Simulation summary

formula & space group & case & measured & method & remark & cell volume per atom [Å3/atom] \\
\hline
Ta$_3$Nb$_4$Rh$_6$ & No. 166 & - & - & DFT (PBEsol) & - & 15.8 \\
In$_8$Ge$_3$ & No. 12 & - & - & r2SCAN meta-GGA & - & 24.3 \\
Ni$_3$Au$_2$CuSn$_2$ & No. 6 & -1.2% uniaxial deformation along [100] & - & DFT (PBEsol) & - & 14.6 \\
Hf5Sb4 & I4/m & - & - & PET-OMAD-S (machine-learned potential) & - & 24.0 \\
cubic perovskite lead metastannate & No. 221 & - & PbSnO3 (Fd-3m): volume 15.39 Å³/atom (diffraction) & DFT (PBEsol) & - & 13.5 \\
Ti$_5$Al$_3$C & No. 193 & - & - & r2SCAN meta-GGA & - & 15.3 \\
iron monoaluminide & No. 166 & - & FeAl (Pm-3m): volume 12.32 Å³/atom (diffraction) & r2SCAN meta-GGA & not the ground state & 13.1 \\
germanium tetrafluoride & No. 15 & - & GeF4 (I-43m): volume 16.50 Å³/atom (diffraction) & rVV10 & - & 14.3 \\
ordered MgS$_{0.5}$Se$_{0.5}$ & No. 122 & - & - & AM05 & - & 25.1 \\
Ca$_3$Sc$_3$Si$_2$TaO$_{14}$ & No. 150 & - & - & HSE06 hybrid DFT & - & 13.1 \\
carbon diselenide & No. 205 & - & - & rVV10 & - & 28.9 \\
Zn3SiO & Imma & - & - & DFT (PBEsol) & - & 14.6 \\
FePtCu$_2$ & No. 119 & - & - & r2SCAN meta-GGA & - & 12.8 \\
ordered Sn$_{0.75}$Si$_{0.75}$Ge$_{0.5}$C & No. 156 & - & - & rVV10 & - & 17.6 \\
CoNi$_5$ & No. 189 & - & - & CHGNet 0.3.0 (machine-learned potential) & - & 10.8 \\
Li2TaBiO6 & R3 & - & - & r2SCAN meta-GGA & - & 11.0 \\
ordered Cd$_{0.25}$Hg$_{0.75}$Se$_{0.5}$Te$_{0.5}$ & No. 35 & - & - & r2SCAN meta-GGA & - & 32.4 \\
MnPd2Pt9 & P4/mmm & - & - & HSE06 hybrid DFT & doubtful & 15.1 \\
HfPdMn & I4mm & - & - & HSE06 hybrid DFT & - & 17.5 \\
LuScNb2Si2 & Ima2 & - & - & SevenNet-0 (machine-learned potential) & doubtful: it relaxed to a cell whose proportions differ from the given one's by over 8% & 19.2 \\
Hf$_3$RuRh$_2$ & No. 123 & - & - & DFT (PBEsol) & - & 16.7 \\
SnGe$_4$C$_7$ & No. 156 & - & - & DFT (PBEsol) & - & 11.3 \\
Fe$_2$SbO & No. 74 & - & - & CHGNet 0.3.0 (machine-learned potential) & - & 18.0 \\
InAl$_4$NAs$_4$ & No. 160 & - & - & PET-OMat-S (machine-learned potential) & - & 21.8 \\